Calculated properties

When In2O3 (Ia-3) is measured, the band gap is 2.6 eV. With revPBE, we obtain for bixbyite In2O3 in Ia-3 a computed direct band gap of 0.92 eV. In the lab, NiO (R-3m) shows a band gap of 4.0 eV (powder, O K-edge x-ray emission and absorption). Calculations on rock-salt NiO (r2SCAN+U relaxed structure) with G₀W₀@HSE06 yield a computed direct band gap of 5.37 eV.